Simulation summary

According to r2SCAN+rVV10, BiMoS3 (space group Amm2) has an average volume per atom of 21 A^3/atom.

According to r2SCAN+rVV10, IrO₄Sn (space group P2/m, No. 10) (remark: the magnetic order is undecided) has a net spin moment of 0.0 μ_B/atom.

Measurements on Cu0.5Fe2.5O4 (alloy, Fd-3m) find a saturation moment per atom of 0.7143 μB (10 K, saturation magnetization). According to HSE06, CuFe₅O₈ (space group P2/c, No. 13) has a net spin moment of 0.0 μ_B/atom.

At the GW (G0W0@r2SCAN) level, Al₄F₂₂H₈N₂Rb₃Ta (space group P1, No. 1) (start: r²SCAN) shows a computed E_gap of 10.0 eV.

At the r²SCAN level, Fe₉Sn (space group P1̄, No. 2) shows a calculated density of 8.22 g/cm^3, an energy above the lowest-energy combination of other phases of 22 meV per atom, a crystal binding energy relative to isolated atoms of 4.50 eV per atom and a density of states at the Fermi level of 0.52 per eV per atom.

According to the learned potential PET-MAD, at its own relaxed structure and not DFT's, Sr2Y2O5 (space group P21/m) has a volume after relaxation with a machine learning potential of 15.48 A^3/atom, a MLIP formation energy (MLIP-relaxed structures) of -3.459 eV per atom and a ΔE_MLIP vs. competing phases (all phases MLIP-relaxed) of 42 meV per atom.

At the r2SCAN+U level, AlNiO₆Ta (space group P2/c, No. 13) shows an average volume per atom of 10 A^3/atom.

According to r²SCAN, Nb₂PdSn₂ (space group Pbcm, No. 57) has an average volume per atom of 20 A^3/atom.

At the r²SCAN level, HfO₄Zn₂ (space group P4₁22, No. 91) shows a net spin moment of 0.0 μ_B/atom.

According to r2SCAN+rVV10, Ga₂Pt₂Te₅ (space group C2/m, No. 12) has an average volume per atom of 27 A^3/atom.

According to r²SCAN, Nb3Pd4C3 (space group P3) has a calculated density of 9.54 g/cm^3, an energy above the lowest-energy combination of other phases of 123 meV per atom, a crystal binding energy relative to isolated atoms of 6.19 eV per atom and a density of states at the Fermi level of 0.72 per eV per atom.

At the r²SCAN level, Be₂N₃P (space group Cmc2₁, No. 36) shows a computed E_gap of 5.5 eV.

According to r2SCAN+rVV10, In₂MoRuSe₆ (space group P2₁/c, No. 14) has an average volume per atom of 23 A^3/atom.

According to r²SCAN, BGa₂ (space group P3̄m1, No. 164) has a calculated density of 5.99 g/cm^3, an energy above the lowest-energy combination of other phases of 270 meV per atom, a crystal binding energy relative to isolated atoms of 3.69 eV per atom and a density of states at the Fermi level of 0.25 per eV per atom.

According to r²SCAN, Y2ScZrO5N (space group P1) has a calculated density of 5.12 g/cm^3, an energy above the lowest-energy combination of other phases of 85 meV per atom and a crystal binding energy relative to isolated atoms of 7.13 eV per atom.

According to r2SCAN+rVV10, CuInAlTe4 (space group P-3m1) has a calculated density of 5.68 g/cm^3, an energy above the lowest-energy combination of other phases of 61 meV per atom, a crystal binding energy relative to isolated atoms of 3.25 eV per atom and a density of states at the Fermi level of 0.20 per eV per atom.